First-principles data

## KGd(CO3)2 in Pmc21
an estimate of Ce³⁺'s light (PBEsol ΔSCF and a learned potential's force constants, scaled to measurement) results
predicted energy of the 5d–4f luminescence of Ce³⁺: 3.33 eV

## lanthanum zirconium oxide pyrochlore
an estimate of Ce³⁺'s light (r2SCAN+U ΔSCF and a learned potential's force constants, scaled to measurement) results
predicted energy of the 5d–4f luminescence of Ce³⁺: 3.26 eV

## Ca$_{3}$Se$_{2}$Cl$_{2}$ in R$\bar{3}$m
an estimate of Ce³⁺'s light (r2SCAN+U ΔSCF and a learned potential's force constants, scaled to measurement) results
predicted energy of the 5d–4f luminescence of Ce³⁺: 2.60 eV

## AlCa$_{2}$O$_{3}$Br in P4/nmm
an estimate of Ce³⁺'s light (r2SCAN+U ΔSCF and a learned potential's force constants, scaled to measurement) results
predicted energy of the 5d–4f luminescence of Ce³⁺: 3.23 eV

## GdTl$_{3}$I$_{6}$ in P2$_{1}$/c
an estimate of Ce³⁺'s light (PBEsol ΔSCF and a learned potential's force constants, scaled to measurement) results
predicted energy of the 5d–4f luminescence of Ce³⁺: 3.12 eV

## disodium calcium diphosphate in P$\bar{1}$
an estimate of Ce³⁺'s light (r2SCAN+U ΔSCF and a learned potential's force constants, scaled to measurement) results
predicted energy of the 5d–4f luminescence of Ce³⁺: 3.84 eV

## KGd(CO3)F2 in Fddd
an estimate of Ce³⁺'s light (PBEsol ΔSCF and a learned potential's force constants, scaled to measurement) results
predicted energy of the 5d–4f luminescence of Ce³⁺: 3.61 eV

## SrZnSiS4 in Ama2
an estimate of Ce³⁺'s light (r2SCAN+U ΔSCF and a learned potential's force constants, scaled to measurement) results
predicted energy of the 5d–4f luminescence of Ce³⁺: 3.00 eV

## Hf$_{3}$Sr$_{2}$O$_{8}$ in C2/m
an estimate of Ce³⁺'s light (PBEsol ΔSCF and a learned potential's force constants, scaled to measurement) results
predicted energy of the 5d–4f luminescence of Ce³⁺: 3.40 eV

## ZnLa$_{2}$BaO$_{5}$ in I4/mcm
an estimate of Ce³⁺'s light (r2SCAN+U ΔSCF and a learned potential's force constants, scaled to measurement) results
predicted energy of the 5d–4f luminescence of Ce³⁺: 2.37 eV

## BaI2·2H2O in C2/c
an estimate of Ce³⁺'s light (PBEsol ΔSCF and a learned potential's force constants, scaled to measurement) results
predicted energy of the 5d–4f luminescence of Ce³⁺: 3.77 eV

## strontium borophosphate in P3$_{1}$21
an estimate of Ce³⁺'s light (r2SCAN+U ΔSCF and a learned potential's force constants, scaled to measurement) results
predicted energy of the 5d–4f luminescence of Ce³⁺: 3.90 eV

## Lu$_{2}$O$_{4}$ in C2/m
an estimate of Ce³⁺'s light (r2SCAN+U ΔSCF and a learned potential's force constants, scaled to measurement) results
predicted energy of the 5d–4f luminescence of Ce³⁺: 2.43 eV

## GdO$_{2}$H$_{2}$Cl in P2$_{1}$/m
an estimate of Ce³⁺'s light (PBEsol ΔSCF and a learned potential's force constants, scaled to measurement) results
predicted energy of the 5d–4f luminescence of Ce³⁺: 3.25 eV

## lanthanum magnesium aluminate in P6$_{3}$mc
an estimate of Ce³⁺'s light (r2SCAN+U ΔSCF and a learned potential's force constants, scaled to measurement) results
predicted energy of the 5d–4f luminescence of Ce³⁺: 3.98 eV

## Sr$_{3}$Ge$_{2}$B$_{6}$O$_{16}$ in P$\bar{1}$
an estimate of Ce³⁺'s light (r2SCAN+U ΔSCF and a learned potential's force constants, scaled to measurement) results
predicted energy of the 5d–4f luminescence of Ce³⁺: 3.38 eV

## Na3GdI3Br3 in R3
an estimate of Ce³⁺'s light (r2SCAN+U ΔSCF and a learned potential's force constants, scaled to measurement) results
predicted energy of the 5d–4f luminescence of Ce³⁺: 3.27 eV

## AlCaSr$_{2}$O$_{4}$F in Fmmm
an estimate of Ce³⁺'s light (r2SCAN+U ΔSCF and a learned potential's force constants, scaled to measurement) results
predicted energy of the 5d–4f luminescence of Ce³⁺: 3.15 eV

## gadolinium orthosilicate in P2$_{1}$/c
an estimate of Ce³⁺'s light (r2SCAN+U ΔSCF and a learned potential's force constants, scaled to measurement) results
predicted energy of the 5d–4f luminescence of Ce³⁺: 2.87 eV

## Al$_{2}$Sr$_{2}$SiO$_{7}$ in P2$_{1}$
an estimate of Ce³⁺'s light (r2SCAN+U ΔSCF and a learned potential's force constants, scaled to measurement) results
predicted energy of the 5d–4f luminescence of Ce³⁺: 3.48 eV

## HgSrSiS$_{4}$ in Ama2
an estimate of Ce³⁺'s light (r2SCAN+U ΔSCF and a learned potential's force constants, scaled to measurement) results
predicted energy of the 5d–4f luminescence of Ce³⁺: 3.03 eV

## Sr3AlHO4 in I4/mcm
an estimate of Ce³⁺'s light (r2SCAN+U ΔSCF and a learned potential's force constants, scaled to measurement) results
predicted energy of the 5d–4f luminescence of Ce³⁺: 3.07 eV

## YSeO$_{3}$F in P2$_{1}$/c
an estimate of Ce³⁺'s light (r2SCAN+U ΔSCF and a learned potential's force constants, scaled to measurement) results
predicted energy of the 5d–4f luminescence of Ce³⁺: 3.54 eV

## Gd$_{2}$OS$_{2}$ in Pnma
an estimate of Ce³⁺'s light (PBEsol ΔSCF and a learned potential's force constants, scaled to measurement) results
predicted energy of the 5d–4f luminescence of Ce³⁺: 2.37 eV

## Ga$_{2}$BaI$_{6}$ in R3
an estimate of Ce³⁺'s light (PBEsol ΔSCF and a learned potential's force constants, scaled to measurement) results
predicted energy of the 5d–4f luminescence of Ce³⁺: 2.90 eV

## tristrontium aluminate in R$\bar{3}$
an estimate of Ce³⁺'s light (r2SCAN+U ΔSCF and a learned potential's force constants, scaled to measurement) results
predicted energy of the 5d–4f luminescence of Ce³⁺: 2.72 eV

## Ca2SiS4 in Pnma
an estimate of Ce³⁺'s light (PBEsol ΔSCF and a learned potential's force constants, scaled to measurement) results
predicted energy of the 5d–4f luminescence of Ce³⁺: 2.42 eV

## cuspidine-type Ga$_{2}$Gd$_{4}$O$_{9}$
an estimate of Ce³⁺'s light (r2SCAN+U ΔSCF and a learned potential's force constants, scaled to measurement) results
predicted energy of the 5d–4f luminescence of Ce³⁺: 2.78 eV

## Sr$_{2}$OI$_{2}$ in Ibam
an estimate of Ce³⁺'s light (PBEsol ΔSCF and a learned potential's force constants, scaled to measurement) results
predicted energy of the 5d–4f luminescence of Ce³⁺: 2.85 eV

## TlLaP2S6 in P21/c
an estimate of Ce³⁺'s light (r2SCAN+U ΔSCF and a learned potential's force constants, scaled to measurement) results
predicted energy of the 5d–4f luminescence of Ce³⁺: 3.08 eV

## SrB$_{2}$S$_{4}$ in R$\bar{3}$
an estimate of Ce³⁺'s light (r2SCAN+U ΔSCF and a learned potential's force constants, scaled to measurement) results
predicted energy of the 5d–4f luminescence of Ce³⁺: 2.67 eV

## Ca4Al2Si2O11 in C2
an estimate of Ce³⁺'s light (r2SCAN+U ΔSCF and a learned potential's force constants, scaled to measurement) results
predicted energy of the 5d–4f luminescence of Ce³⁺: 3.42 eV